Sulfur incorporated on the arsenic sublattice (site 1 of 2) in CaAsSe3 (space group P1, no. 1) (1 of 6 replaced) was studied in DD-r2SCANH, where its calculated energy gap between occupied and unoccupied states equals 0.582 eV, its net spin magnetisation per cell equals 1 μB and its maximum site-projected spin moment equals 0.259 μB.
Within HSE06, As substituting for S (site 4 of 5) in Mo2Re2S5Te3 (space group Pm) (1 in 10) is found to have a DOS near EF (about ±0.4 eV) of 0.292 states/eV per atom.
Iodine incorporated on the selenium sublattice in HgK2GeSe4 (space group I-42m, no. 121) (1 of 16 replaced) was studied in LDA (remark: doubtful: it includes the strain energy of another functional's geometry), where its substitution energy E_sub equals 0.09 eV.
A (11-20)-oriented surface of Hf2N2Se (space group P63/mmc, no. 194) (3.6 Å thin film) was studied in HSE06, where its calculated Eg equals 2.18 eV.
In the lab, undoped MgSiO3 (enstatite, Pbca) shows a band gap of 8.8 eV (300 K, normal-incidence specular reflectance). Within DD-r2SCANH, ruthenium incorporated on the magnesium sublattice in akimotoite (MgSiO3) (1 of 14 replaced) is found to have a calculated largest energy gap near the Fermi level of 6.855 eV and a calculated energy gap between occupied and unoccupied states of 6.855 eV.
Aluminum incorporated on the boron sublattice in a sheet of BSe (1 of 32 replaced) was studied in HSE03, where its electron affinity equals 2.81 eV.
BiSr4Cs2SbO10 (space group C2/m, no. 12) was studied in LDA, where its calculated Eg equals 1.42 eV.
Within HSE06, ordered Cd0.2Hg0.4Zn0.4Se (space group R3m, no. 160) is found to have a calculated Eg of 0.76 eV.
Within PBEsol, the (101) surface of CaY2As2 (space group P4/mbm) (10.5 Å film) is found to have a WF of 3.16 eV.
La substituting for Ba in BaMg2Ga6 (space group Immm) (1 in 4) was studied in WC (remark: doubtful: it includes the strain energy of another functional's geometry), where its substitution energy E_sub equals 0.05 eV.
Within r2SCAN, the (100) surface of In2Sn5 (space group Immm) (6.7 Å film) is found to have a WF of 4.14 eV.
The (110) surface of Mg5Zn (space group P4/mmm) (11.2 Å film) was studied in r2SCAN-L, where its WF equals 3.70 eV.
Lead incorporated on the silicon sublattice in Ti5Si2Bi (space group Fmmm, no. 69) (1 of 8 replaced) was studied in HSE12s (remark: doubtful: the cell isn't fully relaxed), where its DOS near EF (about ±0.4 eV) equals 0.693 states/eV per atom.
The (001) surface of TiTaB3 (space group Cmcm) (7.7 Å film) was studied in PBEsol, where its WF equals 4.32 eV.
Within r2SCAN, MnPd3S4 (space group P42/m, no. 84) is found to have a ρ of 5.880 g/cm^3, a mean NN distance of 2.362 Å, a cell length a of 6.512 Å, a unit cell dimension c of 6.692 Å and an average distance from Mn to its 4 nearest neighbors of 2.421 Å.
Lead incorporated on the indium sublattice (site 3 of 3) in In3Sc4N7 (space group Imm2, no. 44) (1 of 6 replaced) was studied in HSE06 (remark: doubtful: it includes the strain energy of another functional's geometry), where its substitution energy E_sub equals 2.90 eV.
The neutral oxygen vacancy (site 5 of 7) in Zn6MgO7 (space group R3m, no. 160) (pure-element reservoirs, 42-atom supercell) was studied in BLYP (remark: doubtful: it includes the strain energy of another functional's geometry), where its E_form equals 3.35 eV.
In experiments on SnCdCu2S4 (I-42m), the band gap is 1.45 eV. stannite SnCdCu2S4 was studied in LDA, where its calculated largest energy gap near the Fermi level equals 0.413 eV.
Within SOGGA, antimony incorporated on the ruthenium sublattice in Ru2ZrBa3O9 (space group P63/mmc, no. 194) (1 of 4 replaced) (remark: doubtful: it includes the strain energy of another functional's geometry) is found to have a substitution energy E_sub of -0.94 eV.
A (110)-oriented surface of Au2MnMg (space group P4/mmm, no. 123) (9.1 Å thin film) was studied in HSE06, where its DOS near EF (about ±0.2 eV) equals 0.347 states/eV per atom, its DOS spin polarization near EF equals -3.84 % and its maximum site-projected spin moment equals 4.560 μB.
Within HSE06, a (001)-oriented surface of AgScTe2 (space group P-421m, no. 113) (13.7 Å thin film) is found to have a mean NN distance of 2.823 Å, a film thickness measured between the outermost atomic centers of 11.78 Å and a shortest interatomic distance of 2.773 Å.
Within HSE06, LaCu2SbO2SSe (space group Imm2, no. 44) is found to have an energy relative to the composition-weighted average of Cu2Sb2O2SSe and Cu2La2O2SSe in their P4mm forms of -51.51 meV per atom.
Rhenium incorporated on the tungsten sublattice (site 1 of 2) in gamma-WO3 (1 of 8 replaced) was studied in MS1 (remark: doubtful: it includes the strain energy of another functional's geometry), where its substitution energy E_sub equals 2.78 eV.
Within HSE06, a (101)-oriented surface of NbTi4Ge3 (space group I4/mcm, no. 140) (11.3 Å thin film) is found to have a calculated Eg of 0.00 eV.
Ba3SrNi2Bi2O12 (space group P-4m2) was studied in PET-OMAD-S (machine-learned potential), where its mean atomic volume equals 13.3 A^3/atom.
SnZn2Zr5 (space group Fmmm, no. 69) was studied in r2SCAN, where its DOS near EF (about ±0.4 eV) equals 1.257 states/eV per atom.
Cadmium incorporated on the titanium sublattice in tetragonal TiPbO3 (1 of 8 replaced) was studied in PET-OMat-S (machine-learned potential), where its substitution energy E_sub equals 8.11 eV.
Within PBEsol, calcium incorporated on the magnesium sublattice (13-fold site) in GaMg2 (space group P-62m, no. 189) (1 of 18 replaced) (remark: doubtful) is found to have a DOS near EF (about ±0.4 eV) of 0.335 states/eV per atom.
A (010)-oriented surface of Zr3Fe2Si4 (space group C2/m, no. 12) (7.8 Å thin film) was studied in HISS (remark: doubtful: it includes the strain energy of another functional's geometry), where its surface energy per unit area equals 1.04 J/m^2.
Within r2SCAN, magnesium incorporated on the zinc sublattice in Zn2Ca3As4 (space group C2/m, no. 12) (1 of 8 replaced) is found to have a cell length a of 15.45 Å, a unit-cell parameter b of 4.185 Å, a unit cell dimension c of 6.771 Å, a ⟨d⟩ from the doped site to its 4 NNs of 2.615 Å and a relative change in volume per atom of 0.890 %.
Within MEAM (force field), FeCo3Ni12 (space group P4/mmm) is found to have an elastic stiffness coefficient c44 of 123.1 GPa and a νH of 0.292.
Within LDA, a (110)-oriented surface of AlCo2Ir (space group P4/mmm, no. 123) (3.7 Å thin film) is found to have a WF of 4.80 eV.